Y3CuO6 (space group P-1) by LDA -> heat of formation -3.15 eV per atom
SrPt2ZnGa (space group #119) by PBEsol+SOC (remark: doubtful: it includes the strain energy of another functional's geometry) -> heat of formation -0.68 eV per atom
cubic SrSi2 by PBEsol -> heat of formation -0.41 eV per atom [experiment: SrSi2 (I41/amd): formation enthalpy = -120.9 kJ/mol (298 K, Knudsen effusion mass spectrometry and weight loss)]
ZnIn2TiO6 (space group #146) by mBEEF -> heat of formation -2.18 eV per atom
PdAuIn2 (space group #225) by PBEsol -> heat of formation -0.30 eV per atom
SiGeBi2Se6 (space group #157) by LDA -> heat of formation -0.34 eV per atom
Ga4Al3N7 (space group R3m) by r2SCAN -> heat of formation -0.71 eV per atom
YHgO6I (space group #149) by r2SCAN -> heat of formation -1.32 eV per atom
MoNiAl2 (space group #225) by LDA -> heat of formation -0.22 eV per atom
KSnSe2S (space group #2) by r²SCAN+D3(BJ) -> heat of formation -0.79 eV per atom
Ca3Cd2Se4Te (space group #8) by optB88-vdW -> heat of formation -1.43 eV per atom
CoBiTe (space group Pmn21) by LDA -> heat of formation -0.07 eV per atom
Fe5W3 (space group #155) by PBEsol -> heat of formation 0.07 eV per atom
CsNbO3 (space group R3m) by RPA@r²SCAN -> heat of formation -2.51 eV per atom
AgZnSn (space group #186) by PET-MAD-S 1.6 (machine-learned potential) -> heat of formation 0.14 eV per atom
InSc2AlSb4 (space group #160) by SevenNet-0 (machine-learned potential) -> heat of formation -0.30 eV per atom